First-principles data

| Crystal | Space group | System | Method | Remark | Result | measured |
|---|---|---|---|---|---|---|
| GaAl₄As₄Sb | I4̄m2, no. 119 | - | DFT (LDA) | - | ΔEf -0.37 eV/atom | - |
| Pt₁₀GaSn | P1̄, no. 2 | - | DFT-HSE06 | - | mean density of states in a window of roughly ±0.4 eV centred on EF 0.557 states/eV per atom; energy relative to the composition-weighted average of Pt₅Sn and Pt₅Ga in their C2/m forms 2.803 meV/atom | - |
| TiNbSiC | P6₃mc, no. 186 | - | DFT-r2SCAN | - | ρph(300 K) in the ab plane 16.06 μΩ-cm; phonon-limited resistivity along the c axis at 300 K 30.99 μΩ-cm; λep 0.405; conduction-electron mean free path at 300 K 7.410 nm | - |
| Bi2Sb4O8S | P-1 | - | r2SCAN+D4 | - | ΔEf -1.26 eV/atom | - |
| LuCuSe₂ | C2/m, no. 12 | - | DFT-PBEsol | - | G_VRH 30.02 GPa; Young's modulus (Voigt–Reuss–Hill average) 76.98 GPa; Voigt-Reuss-Hill Poisson ratio ν_VRH 0.282; polycrystalline longitudinal sound velocity 3.581 km s⁻¹; polycrystalline transverse sound velocity 1.972 km s⁻¹ | - |
| Cu₂ZnSiTe₄ | I4̄, no. 82 | - | PET-OMat-S (machine-learned potential) | - | ΔEf -0.18 eV/atom | - |
| Na₂MnSnI₆ | R3, no. 146 | - | HISS | - | elastic stiffness c33 29.86 GPa; elastic stiffness c44 9.14 GPa; largest local magnetic moment (spin contribution) 4.754 μB; Voigt-Reuss-Hill Poisson ratio ν_VRH 0.326; polycrystalline longitudinal sound velocity 2.625 km s⁻¹; polycrystalline transverse sound velocity 1.333 km s⁻¹ | - |
| Na₂TeBr₄I₂ | I4/m, no. 87 | - | DFT-PBEsol | - | volume per atom 35.4 Å³/atom | - |
| HfCoCuAl | Pmm2, no. 25 | constrained to the TiCoCuAl lattice | HSE12 | - | mean density of states in a window of roughly ±0.2 eV centred on EF 0.400 states/eV per atom; ⟨vF⟩ 5.742 10⁵ m/s | - |
| InS | Fmm2, no. 42 | - | rVV10 | - | frequency of the lowest Γ-point optical mode (negative values denote imaginary frequencies) 39.33 cm-1 | - |
| chalcopyrite-type CuPN₂ | - | +2.4% uniaxial strain parallel to [001] | TM | - | theoretical smallest valence-to-conduction band gap at the same k-point 2.115 eV | - |
| In2Te5 | I4/m | - | DFT-PBEsol | - | ΔEf -0.20 eV/atom | In2Te5 (phase not stated): formation enthalpy = -175.3 kJ/mol (298.15 K) |
| ZrTi₂Ni₃Si₃ | P3m1, no. 156 | (0001)-plane biaxial strain: +3% | DFT (LDA) | - | theoretical smallest valence-to-conduction band gap at the same k-point 0.878 eV | - |
| Pd3AgAu2O6 | P2/m | - | DFT-PBEsol | - | polycrystalline longitudinal sound velocity 4.448 km s⁻¹; polycrystalline transverse sound velocity 1.640 km s⁻¹; Debye temperature (elastic) 232.8 K | - |
| Cs2RuClBr5 | I4mm | - | DFT-PBEsol | - | mean density of states in a window of roughly ±0.2 eV centred on EF 0.695 states/eV per atom; spin polarisation in the vicinity of the Fermi level -99.95 %; G_VRH 6.19 GPa; Young's modulus (Voigt–Reuss–Hill average) 15.82 GPa; elastic stiffness c11 20.94 GPa; elastic stiffness c12 5.57 GPa | - |
| LuZrPSe | R3m, no. 160 | constrained to the ScZrPSe lattice | DFT-PBEsol | - | mean density of states in a window of roughly ±0.2 eV centred on EF 0.277 states/eV per atom; ⟨vF⟩ 3.616 10⁵ m/s; isotropically averaged Drude plasma energy 2.384 eV; in-plane Drude plasma frequency 2.632 eV; c-axis Drude plasma frequency 1.787 eV; bulk resistivity × MFP, directional mean 41.59 10⁻¹⁶ Ω m² | - |
| CaPtNiGa2 | I-4m2 | - | DFT-PBEsol | - | frequency of the lowest Γ-point optical mode (negative values denote imaginary frequencies) 101.7 cm-1; ρph(300 K) in the ab plane 22.39 μΩ-cm; phonon-limited resistivity along the c axis at 300 K 13.85 μΩ-cm; λep 0.314; conduction-electron mean free path at 300 K 8.012 nm | - |
| zinc blende BeSe | F4̄3m, no. 216 | +1% biaxial strain in (001), no Poisson relaxation | DFT-r2SCAN | - | frequency of the lowest Γ-point optical mode (negative values denote imaginary frequencies) 481.4 cm-1; ε∞ (isotropic average) 5.548; polarization-averaged long-wavelength refractive index 2.355; birefringence (ne − no) -0.008 | unstrained BeSe (F-43m): electronic permittivity = 6.1 |
| BaLaCuS₂Se | Cmcm, no. 63 | - | PET-MAD-S 1.6 (machine-learned potential) | - | volume per atom 26.7 Å³/atom | - |
| Li₄SrSb₂ | R3̄m, no. 166 | - | DFT-PBEsol | - | elastic stiffness c13 9.61 GPa; elastic stiffness c33 66.91 GPa; elastic stiffness c44 20.21 GPa; Voigt-Reuss-Hill Poisson ratio ν_VRH 0.175; polycrystalline longitudinal sound velocity 4.244 km s⁻¹; polycrystalline transverse sound velocity 2.665 km s⁻¹ | - |
| MgNiO₂ | I4₁/amd, no. 141 | (001)-plane biaxial strain: +1% | DFT-PBEsol | not the ground state | frequency of the lowest Γ-point optical mode (negative values denote imaginary frequencies) 183.8 cm-1 | - |
| BaHfSe₃ | R3̄c, no. 167 | - | DFT-HSE06 | - | mass density 6.535 g/cc; mean nearest-neighbour (NN) spacing 2.762 Å; cell length a 7.431 Å; lattice parameter c 17.62 Å; average distance from the Se site to its 2 nearest neighbors 2.642 Å | - |
| SrRhGe₃ | I4mm, no. 107 | at 7.5 GPa | DFT-r2SCAN | - | frequency of the lowest Γ-point optical mode (negative values denote imaginary frequencies) 112.3 cm-1 | - |
| Ti₂VCN₂ | Imm2, no. 44 | - | DFT-HSE06 | - | volume per atom 9.2 Å³/atom | - |
| Ba₂SrTiSn₂O₉ | P3̄m1, no. 164 | - | DFT-HSE06 | - | electron effective mass m* 0.41 m_e | - |
| Mg2SiO4 | P-3m1 | +3.6% uniaxial strain along [11-20] | DFT-PBEsol | - | static dielectric constant ε0 9.3 | unstrained Mg2SiO4 (forsterite, Pnma): static permittivity = 6.2 (at 1 MHz) |
| In4AlAs5 | I-4 | - | MACE-MPA-0 (machine-learned potential) | - | ΔEf -0.29 eV/atom | - |
| CsRbV₂As₄ | F4̄3m, no. 216 | - | DFT-r2SCAN | - | volume per atom 36.0 Å³/atom | - |
| ZrTiRuN₃ | P312, no. 149 | - | DFT-PBEsol | - | bulk modulus B 289 GPa | - |
| TiCuAl₂ | P4mm, no. 99 | - | DFT-r2SCAN | - | mean density of states in a window of roughly ±0.2 eV centred on EF 0.632 states/eV per atom; ⟨vF⟩ 4.034 10⁵ m/s; G_VRH 54.10 GPa; Young's modulus (Voigt–Reuss–Hill average) 141.2 GPa; elastic stiffness c11 167.2 GPa; elastic stiffness c12 92.52 GPa | - |
| AlB2N3 | I-4m2 | +1.5% biaxial strain in the (110) plane | DFT-HSE06 | - | theoretical band-gap energy 4.33 eV | - |
| Co₂NbSi₂ | I4/mmm, no. 139 | +2.4% biaxial strain in (100), no Poisson relaxation | SevenNet-l3i5 (machine-learned potential) | without LO-TO splitting | highest Γ-point phonon frequency 521 cm-1 | - |